First-principles data

AlPt3 (No. 221) was studied in PBE (remark: doubtful: it includes the strain energy of another functional's geometry), where its formation energy per atom equals -0.69 eV/atom. When AlPt3 (P4/mbm) is measured, the formation enthalpy is -280 kJ/mol (quoted from the de Boer 1988 and Pretorius 1991 compilations). Ta2Mo4CN5 (No. 156) (ε_biax = +2% in the (0001) plane, all other strains zero) was studied in PBE, where its density of states within about 0.4 eV of the Fermi energy equals 0.420 states/eV per atom, its strain energy equals 18.21 meV/atom and its average in-plane stress (tensile positive) equals 13.58 GPa. Within PBEsol, Ir2Cu (No. 140) is found to have an elastic stiffness constant C33 of 437.6 GPa, an elastic stiffness constant C44 of 79.47 GPa, a Poisson's ratio (Voigt–Reuss–Hill average) of 0.414, a vL (polycrystal) of 4.367 km/s, an isotropic aggregate VS of 1.673 km/s and a Debye temperature derived from elastic moduli of 237.5 K. corundum-type In2O3 (R-3c) (-2.4% biaxial strain in the (0001) plane, other dimensions held) was studied in PBEsol, where its computed energy gap equals 1.40 eV. When unstrained In2O3 (corundum (α), R-3c) is measured, the optical gap is 3.7 eV. double perovskite Ba2YTaO6 (No. 225) was studied in PBEsol, where its modulus of rigidity (Hill average) equals 84.59 GPa, its Young's modulus E in the Hill approximation equals 213.8 GPa, its elastic stiffness constant C11 equals 308.1 GPa, its elastic stiffness constant C12 equals 72.48 GPa and its elastic stiffness constant C44 equals 67.60 GPa. Gd2Pd2Pb (P4/mbm) was studied in PBEsol, where its net spin moment equals 2.83 Bohr magnetons per atom. Within MACE-MPA-0+D3(BJ) (machine-learned potential), InScZnO4 (No. 160) (+3% [1-100] uniaxial strain, lateral dimensions fixed) is found to have a strain energy of 7.827 meV/atom and a uniaxial stress (tension positive) of 6.357 GPa. Y3AlO6 (No. 8) was studied in MACE-MPA-0+D3(BJ) (machine-learned potential), where its mean atomic volume equals 14.3 A^3/atom. ordered Ta0.5Nb0.5Ga3 (No. 123) (under biaxial strain of -1.5% in the (001) plane) was studied in r2SCAN, where its cell parameter a equals 3.733 Å, its length of lattice vector c equals 8.747 Å, its density equals 9.431 g/cm^3, its mean nearest-neighbor separation equals 2.639 Å, its minimum distance from Ta to its nearest neighbors equals 2.639 Å and its longest Ta–neighbour distance in the first coordination sphere equals 2.872 Å. MgZnO2 (P-4m2) was studied in SevenNet-0 (machine-learned potential) (remark: without LO-TO splitting), where its ω_max(Γ) equals 514 cm⁻¹. Within PBE, 2H-WTe2 (No. 194) is found to have a computed lowest direct band-gap energy E_dir of 1.006 eV. NaAsNF (No. 160) was studied in PBE+D3(BJ), where its computed energy gap equals 1.53 eV.